Formula, Symmetry, System, Functional, V/N [Å3/atom], lab value
ZnLa2TiO6, R-3, -, DFT (PBEsol), 12, ZnLa2TiO6 (P21/c): volume = 12.33 Å³/atom (diffraction)
InPS4, I-4, -3% uniaxial strain parallel to [001], PET-OMAD-S (machine-learned potential), 24, unstrained InPS4 (I-4): volume = 23.87 Å³/atom (diffraction)
Ga4Ge, R-3m, -, vdW-DF2, 29, -
CuFeP, P-62m, -, PET-OMat-S (machine-learned potential), 12, -